First-principles data

Compound, Symmetry, Case, Functional, Remark, Result, measured
Sc2TeS, P63/mmc, "neutral S vacancy, 32-atom cell", hybrid DFT (HSE06), -, DOS within ~0.4 eV of E_F 0.394 states/eV per atom, -
cubic TaBaO3, Pm-3m, -, DFT-PBEsol, -, DOS within ~0.4 eV of E_F 0.227 states/eV per atom, -
monoclinic Ga2Zr5C3, C2/m, -, r2SCAN+SOC, -, DOS within ~0.4 eV of E_F 0.295 states/eV per atom, -
tetragonal AlPtCoIr, P4mm, "germanium replacing aluminum, 25% Ge-doped", hybrid DFT (HSE06), doubtful: the cell isn't fully relaxed, DOS within ~0.4 eV of E_F 0.252 states/eV per atom; spin polarization near the Fermi level -16.54 %; total spin moment m_s of the cell 10.27 Bohr magnetons; highest spin magnetic moment among all atomic sites 2.461 Bohr magnetons, -
Sr2ZnGa4Ge3, P-4m2, "neutral Zn-on-Ge antisite (5-fold site), 30-atom cell", r2SCAN+SOC, -, DOS within ~0.4 eV of E_F 0.291 states/eV per atom, -
monoclinic MnY2Si2, C2/m, -, HSE03, -, DOS within ~0.4 eV of E_F 0.329 states/eV per atom; highest spin magnetic moment among all atomic sites 3.696 Bohr magnetons, -
hexagonal Al2Ti6P, P-62m, "neutral phosphorus antisite on the aluminum site, calculated in a cell of 54 atoms", hybrid DFT (HSE06), -, DOS within ~0.4 eV of E_F 0.527 states/eV per atom, -
Sc2Zn3In3, Pmmm, "Lu substituting for Sc, 1 in 8", HISS, -, DOS within ~0.4 eV of E_F 0.363 states/eV per atom, -
cubic Al4TiHf, F-43m, "neutral titanium antisite on the hafnium site, calculated in a cell of 48 atoms", OFR2, -, DOS within ~0.4 eV of E_F 0.420 states/eV per atom, -
tetragonal Pd3Ti, I4/mmm, "cadmium replacing palladium (site 2 of 2), 1 out of 24", r2SCAN+rVV10, -, DOS within ~0.4 eV of E_F 0.486 states/eV per atom, -
tetragonal InZn4Pt3La2, P-4m2, "neutral lanthanum self-interstitial, calculated in a cell of 30 atoms", MS-PBEl, -, DOS within ~0.4 eV of E_F 0.540 states/eV per atom, -
tetragonal FeScGe, I4/mmm, -, DFT-PBEsol, -, DOS within ~0.4 eV of E_F 0.609 states/eV per atom; spin polarization near the Fermi level -16.61 %; highest spin magnetic moment among all atomic sites 0.366 Bohr magnetons, "FeScGe (hexagonal Fe2P-type, P-62m): ordered moment = 0.53 μB (single crystal, for Fe, 4 K, single-crystal neutron diffraction)"